DFT results

monoclinic La2Ti2O7 in C2/m, V_Ti[0], 33-atom supercell
functional: GW (G0W0@PBEsol)
computed largest gap near EF: 3.884 eV
computed occupied-unoccupied gap: 3.884 eV
measured: undoped La2Ti2O7 (P21): optical gap 4.0 eV

rhombohedral Mg2RhAl3 in R-3m
functional: LDA (VWN)
density of states N(E) averaged over approximately EF ± 0.4 eV: 0.346 states/eV per atom

triclinic Cu2ZnGeS2Te2 in P1
functional: DFT-r2SCAN
strong-absorption onset (α = 10 μm⁻¹): 1.316 eV
power reflection coefficient at 589 nm: 28.73 %
index of refraction at 589 nm: 3.074
extinction coefficient at 589 nm: 0.810
index of refraction at 193 nm: 2.039
extinction coefficient at 193 nm: 2.102

cubic RuIr3 in Pm-3m, Co_Ir, 1 of 24 replaced
functional: HSEsol
density of states N(E) averaged over approximately EF ± 0.4 eV: 0.653 states/eV per atom
DOS spin polarization near EF: -2.13 %
net spin magnetic moment per cell: 2.785 Bohr magnetons
maximum spin magnetic moment on a single atom: 2.315 Bohr magnetons

triclinic YSc6InSiN7 in P1, pair in the close arrangement
functional: DFT-HSE06
remark: doubtful: it includes the strain energy of another functional's geometry
pair binding energy (negative = bound): -4.767 eV

monoclinic KO3I in P21/m
functional: DFT-PBEsol
computed band gap Eg: 3.00 eV
measured: KO3I (P1): optical gap 4.02 eV (single crystal, 298 K, optical absorption edge)

K2Li3I5 in C2/m, Zn substituting for Li (4-fold site), 1 in 9
functional: rMS-RPBEl
net spin magnetic moment per cell: 0.995 Bohr magnetons
maximum spin magnetic moment on a single atom: 0.333 Bohr magnetons

cubic Ba2ZrSnO6 in Fm-3m
functional: N12
computed largest gap near EF: 4.181 eV
computed occupied-unoccupied gap: 4.181 eV
measured: BaZr0.5Sn0.5O3 (alloy, Pm-3m): band gap 4.2 eV (UV-vis diffuse reflectance at room temperature)

cubic LiZrRhSn in F-43m
functional: PBEsol+DMFT
largest lasting magnetic moment of any d shell in the paramagnetic regime: 0.000 Bohr magnetons
highest instantaneous on-site magnetic moment of the d electrons: 1.188 Bohr magnetons

BaSr2Ga2Si2, (010) thin film, slab thickness of about 12 Å, indexed in the ordered cell, Ba atoms nearest the surface replaced with Ca
functional: DFT-PBEsol
nearest-neighbor distance averaged over all atoms: 2.809 Å
thickness between the outermost atoms: 9.815 Å
shortest interatomic distance between a substituted site and the remainder of the film: 3.069 Å

monoclinic TlPO3 in P21/c, (001) surface, 12.1 Å slab
functional: DFT-r2SCAN
computed Eg (direct): 4.697 eV

monoclinic Rb4TeSSe4 in Cm
functional: MS0
formation enthalpy: -0.92 eV/atom